Calculated properties

Task: estimate the DFT-PBEsol result for the (110) ferroelectric sodium nitrite surface (film thickness 15.2 Å).
Answer: VBM depth below vacuum 5.7 eV

Task: estimate the WC result for TiTaVMoSi8 (Pmm2).
Answer: average DOS within approximately ±0.4 eV of the Fermi level 0.479 states/eV per atom

Task: estimate the HSE06@PBE result for a freestanding sheet of InGaS2 (P-3m1) (3-layer slab) (remark: doubtful).
Answer: VBM depth below vacuum 6.6 eV

Task: estimate the DFT-PBE result for the (0001) Ni3Sn-type Mg3Cd surface (film thickness 5.1 Å).
Answer: average nearest-neighbor distance 3.104 Å, z_max − z_min of the slab's atomic positions 2.594 Å and minimum distance between any two atoms 3.104 Å

Q: What does DFT-PBE give for the (11-20) surface of AlWRu (P3m1) (5.7 Å film)?
A: The workfunction is 4.3 eV.

Task: estimate the DFT-PBE result for the (11-20) surface of In2CO (R3m) (3.7 Å film).
Answer: γ_surf 0.7 J/m²

Q: What does DFT-PBE give for Al substituting for In in PtIn2 (Fm-3m) (1 in 16)?
A: The energy of substitution is -0.3 eV.

Task: estimate the MACE-MPA-0 (machine-learned potential) result for zinc-blende indium monoantimonide (F-43m).
Answer: atomic volume 36 A^3/atom
As measured, it has a volume of 34.12 Å³/atom (diffraction).

Q: What does DFT-HSE06 give for the (11-20) SnSi3 surface (P3m1) (H-terminated 4.1 Å slab)?
A: The VBM depth below vacuum is 5.9 eV.

Q: What does GFN1-xTB (tight binding) give for Ge5Si7 (Cm)?
A: The bulk modulus B0 is 79 GPa.

Task: estimate the PET-OMAD-S (machine-learned potential) result for InGaAl4P6 (Cm).
Answer: shear modulus (VRH average) 39.46 GPa, Young's modulus E in the Hill approximation 101.5 GPa, highest Γ-point phonon frequency of the simulation cell 438.5 cm⁻¹ and mixing enthalpy with respect to Imm2 GaAl2P3 and Imm2 InAl2P3 3.479 meV per atom

Task: estimate the DFT (LDA) result for the (001) AgCuSn surface (I4/mmm) (film thickness 18.9 Å).
Answer: workfunction 4.7 eV

Task: estimate the PBE+D3(BJ) result for the (110) B3 aluminum monophosphide surface (film thickness 9.7 Å).
Answer: electron affinity (EA) 4.7 eV

Task: estimate the SevenNet-0 (machine-learned potential) result for a substitutional germanium impurity at the gallium site in Ag2GaAlSe4 (I-4) (1 out of 4).
Answer: energy of substitution 1.1 eV

Task: estimate the DFT-PBE result for GaBAs2 (R3m).
Answer: a-axis lattice constant 3.736 Å, c 18.66 Å, mass density 5.087 g/cm³, average nearest-neighbor distance 2.199 Å and minimum distance between any two atoms 2.079 Å

Q: What does DFT (LDA) give for the (11-20) HfGa surface (P-6m2) (film thickness 9.4 Å) (remark: doubtful: it includes the strain energy of another functional's geometry)?
A: The γ_surf is 1.5 J/m².